| Compound | Symmetry | Case | Method | Remark | Result | experiment |
|---|---|---|---|---|---|---|
| Hf5Pt2Cu3In3Pb2 | Cm | - | r2SCAN+rVV10 | - | net magnetization 0.0 Bohr magnetons per atom | - |
| post-perovskite Fe2O3 | Cmcm | - | HSE06 | - | calculated Eg^dir 2.70 eV; crystallographic density Dx 5.59 g/cc; formation energy with respect to competing phases 190 meV/atom | Fe2O3 (corundum, R-3c): smallest direct gap = 2.58 eV (photoelectrochemical spectral response); Fe2O3 (hematite, R-3c): density = 5.25 g/cm³ |
| Ba2VI6 | No. 14 | - | r2SCAN+U+rVV10 | - | crystallographic density Dx 5.10 g/cc; formation energy with respect to competing phases 7 meV/atom | - |
| Be4ON2 | R3m | - | r2SCAN+rVV10 | - | shear elastic modulus 180 GPa; E-modulus 425 GPa | - |
| Zr3In2C2 | No. 166 | (0001) face | r2SCAN | - | surface formation energy 0.5 J m-2 | - |
| CaPd4Al | P4/mmm | - | r2SCAN | - | shear elastic modulus 50 GPa; E-modulus 131 GPa | - |
| KSrZnSiC6 | P-6m2 | - | r2SCAN | - | enthalpy of formation -0.2 eV atom⁻¹ | - |
| Ca5Pt3 | I4/mcm | (211) surface | r2SCAN | - | E_vac − EF 2.8 eV | - |
| Sc3RuBr4 | No. 11 | - | r2SCAN+rVV10 | - | enthalpy of formation -1.4 eV atom⁻¹ | - |
| GaTi3O8 | No. 2 | (100) face, on: anion | r2SCAN+U | - | H adsorption energy at an anion site -2.92 eV | - |
| GdCd7Zn8SbTe7Se8 | No. 160 | - | r2SCAN+rVV10 | the magnetic order is undecided | largest atomic magnetic moment 7.01 Bohr magnetons; net magnetization 0.09 T; energy by which FM order is favored over the best competing order 0.0 meV per magnetic atom | - |
| SrBeSi2S6 | I4/mcm | - | r2SCAN+rVV10 | - | enthalpy of formation -1.2 eV atom⁻¹ | - |
| MnHf29N40 | No. 8 | - | r2SCAN | - | crystallographic density Dx 10.54 g/cc; formation energy with respect to competing phases 15 meV/atom; cohesive energy 7.23 eV atom⁻¹ | - |
| Cu7GaAl6O14 | No. 148 | N atom occupying an O lattice site | the study of a defect in DD-RSH-CAM (with r2SCAN's lattice and size correction) | - | acceptor charge transition level (CTL) of the defect above EV in DD-RSH-CAM 1.81 eV; DD-RSH-CAM depth of the defect's deepest level from the nearer band edge 1.81 eV | - |
| I-Cu2WS4 | I-42m | - | an optimally tuned hybrid with spin-orbit coupling | - | calculated E_gap 2.6 eV | band gap = 2.1 eV (powder, diffuse reflectance) |
| AcZrO2N | Pnma | - | r2SCAN | without LO-TO splitting | top zone-centre optical mode 764 cm⁻¹ | - |
| BaSi3O7 | P21/c | - | derived from the study of a defect (r2SCAN, against HSE06's band edges), and from the study of self-trapping (r2SCAN, with the carrier's self-interaction removed) | - | reaction energy for replacement of a hole by a proton -1.43 eV | - |
| ReAlSi | No. 141 | - | r2SCAN | - | cell volume per atom 13 Å3/atom | - |
| Ga2Ge2AsTe | No. 164 | - | G0W0 from r2SCAN (with r2SCAN's spin-orbit coupling added) | - | smallest direct bandgap in single-shot GW (G₀W₀) with spin–orbit effects 0.71 eV; smallest vertical gap minus band gap by single-shot GW including spin-orbit effects 0.03 eV | - |
| ReTeSe | No. 216 | - | r2SCAN+rVV10 | - | cell volume per atom 22 Å3/atom | - |
| Ba3Ir | No. 193 | - | r2SCAN+D3 | - | shear elastic modulus 5 GPa; E-modulus 13 GPa | - |
| Ti3Ni20B6 | No. 225 | (311) face, no spin | r2SCAN | - | E_vac − EF 4.8 eV | - |
| HfNi14Al | No. 123 | - | r2SCAN | - | largest atomic magnetic moment 0.92 Bohr magnetons; net magnetization 0.44 T; abs(P(EF)) 71 %; energy by which FM order is favored over the best competing order 55 meV per magnetic atom | - |
| TlNbO3 | P21/c | - | r2SCAN+rVV10 | - | net magnetization 0.0 Bohr magnetons per atom | - |
| BeCdGe2P4 | I-4 | - | HSE06 | - | cell volume per atom 20 Å3/atom | - |
| CsAlTiO4 | No. 33 | - | r2SCAN | - | crystallographic density Dx 3.52 g/cc; formation energy with respect to competing phases -26 meV/atom; cohesive energy 5.98 eV atom⁻¹ | - |
| BiAs3O9 | P-3m1 | face: (0 0 1) | r2SCAN, with faces that a learned potential relaxed and DFT didn't | - | nanoparticle formation energy ΔEf at a size of 5 nm, using slab models relaxed only with a machine-learned interatomic potential -1.237 eV atom⁻¹ | - |
| Pt2B | No. 160 | - | r2SCAN | - | crystallographic density Dx 17.38 g/cc; formation energy with respect to competing phases 77 meV/atom; cohesive energy 6.06 eV atom⁻¹; DOS at the Fermi level 0.55 per eV per atom | - |
| Ca3V2O8 | No. 167 | - | r2SCAN | - | crystallographic density Dx 3.37 g/cc; cohesive energy 6.04 eV atom⁻¹ | Ca3V2O8 (II, trigonal, R3c): density = 3.172 g/cm³ |
| Na19Ag4InGe8Se28 | No. 2 | - | HSEsol | - | calculated E_gap 1.6 eV | - |
| Ni14In7WTe14 | P63/m | - | r2SCAN+rVV10 | - | crystallographic density Dx 8.22 g/cc; formation energy with respect to competing phases 63 meV/atom; cohesive energy 3.83 eV atom⁻¹; DOS at the Fermi level 0.68 per eV per atom | - |
| HfV2O7 | Pmmn | - | r2SCAN+U | - | crystallographic density Dx 4.33 g/cc; formation energy with respect to competing phases 63 meV/atom | - |